Calculated properties

Formula & Space group & Method & Mean atomic volume [Å3/atom] & lab value \\
\hline
Fe$_3$Ge & Immm & r2SCAN & 12.3 & Fe3Ge (P63/mmc): volume = 12.21 Å³/atom (diffraction) \\
ScSb3Te6 & C2/m & r2SCAN+rVV10 & 32.5 & - \\
LaBiZnO$_4$ & Pca2$_1$ & r2SCAN+rVV10 & 15.1 & - \\
NbGe$_6$ & I222 & r2SCAN & 20.2 & - \\
Fe$_2$IrBe & P4/nmm & r2SCAN & 11.6 & - \\
MgAl$_3$O & P4/nmm & r2SCAN & 14.0 & - \\
FeAlRh$_2$O$_6$ & P$\bar{6}$m2 & r2SCAN+U & 10.2 & - \\
CuMg$_4$Mo$_6$N$_{12}$ & P312 & PBEsol & 9.9 & - \\